Simulation summary

caesium dichlorobromide (R3̄m) was studied in DFT (PBEsol), where its theoretical band gap equals 2.34 eV. ordered Sc₀.₂₅In₀.₂₅Al₀.₅N (P4̄m2) (ε_biax = +1.6% in the (001) plane) was studied in HSEsol, where its theoretical band gap equals 3.03 eV. Experiment gives unstrained MoS2 (R3m) a volume of 17.61 Å³/atom (diffraction). 3R-MoS2 (R3m) (+1% uniaxial strain along [1-100]) was studied in rVV10, where its volume equals 18.5 Å³ per atom. PdTeSe (P3m1) was studied in DFT (PBEsol), where its resistivity times mean free path, ρλ (in the basal plane) equals 12.09 10⁻¹⁶ Ω m² and its resistivity times mean free path, ρλ (along c) equals 15.93 10⁻¹⁶ Ω m². Ni2In (Fd-3m) was studied in DFT (r2SCAN), where its lowest optical phonon at the zone centre (negative if imaginary) equals 89.12 cm⁻¹. Within HSE12s, LuPdCuSn intermetallic (F4̄3m) (using the ScPdCuSn cell parameters) is found to have a theoretical band gap of 0.00 eV. Within DFT (PBEsol), PtAuAg2 (P-6m2) (remark: doubtful) is found to have a Drude plasma energy (along c) of 6.116 eV. Within WC, Mg2GeO4 (Fd-3m) is found to have an energy of formation of -2.47 eV per atom. Pb₂Zn₃S₂Se₃ (R3m) was studied in r2SCAN+rVV10, where its energy of formation equals -0.65 eV per atom. Ag₃Cu intermetallic (P6₃/mmc) (using the Pt₃Cu cell parameters) was studied in DFT-LDA, where its density of states within about 0.2 eV of the Fermi level equals 0.311 states/eV per atom. Within DFT (r2SCAN), YMnFeAl₂C (Pmmm) (remark: doubtful: the cell isn't fully relaxed) is found to have a net moment of 0.60 μB per atom. BaCuSn intermetallic (P6̄m2) was studied in WC, where its density of states within about 0.2 eV of the Fermi level equals 0.802 states/eV per atom and its mean Fermi velocity equals 3.838 10⁵ m/s. In the lab, unstrained BaAl2O4 (P63) shows a band gap of 5.8 eV (approximate). barium monoaluminate (P6₃22) (strained +1.8% in shear between [11̄00] and [0001]) was studied in hybrid DFT (HSE06), where its theoretical smallest direct gap equals 5.793 eV. ordered In₀.₈Al₀.₂P₀.₈As₀.₂ (Imm2) (ε_biax = +3% in the (010) plane) was studied in DFT (PBEsol) (remark: without LO-TO splitting), where its top optical phonon equals 372 cm⁻¹. Within DFT-LDA, Zr₄CuZn intermetallic (P4/mmm) is found to have a density of states within about 0.2 eV of the Fermi level of 0.945 states/eV per atom. Ca₃NAs (P6₃/mmc) was studied in PET-MAD-S 1.6 (machine-learned potential), where its energy of formation equals -1.18 eV per atom. GeAs2Te4 (R-3m) was studied in r2SCAN+rVV10+SOC, where its volume equals 27.8 Å³ per atom. Within DFT-LDA, RuAl₃ intermetallic (Cmcm) is found to have a density of states within about 0.2 eV of the Fermi level of 0.378 states/eV per atom. Within hybrid DFT (HSE06), Nb₃TiMo₄ intermetallic (P4/mmm) is found to have a density of states within about 0.2 eV of the Fermi level of 0.753 states/eV per atom. Within hybrid DFT (HSE06), magnesium gallium nitride (MgGaN) (P4/nmm) is found to have a volume of 12.6 Å³ per atom. YZrAg2 (Amm2) was studied in DFT (PBEsol), where its bulk modulus equals 84 GPa. SrPt₄Ag intermetallic (F4̄3m) was studied in PET-OMAD-S (machine-learned potential), where its energy of formation equals -0.43 eV per atom. hafnium vanadium silicide (HfV₂Si₆) (C222) was studied in hybrid DFT (HSE06), where its theoretical band gap equals 0.00 eV. Within hybrid DFT (HSE06), V2MoO8 (Cmm2) (+1% biaxial strain in the (001) plane) is found to have a theoretical smallest direct gap of 2.551 eV.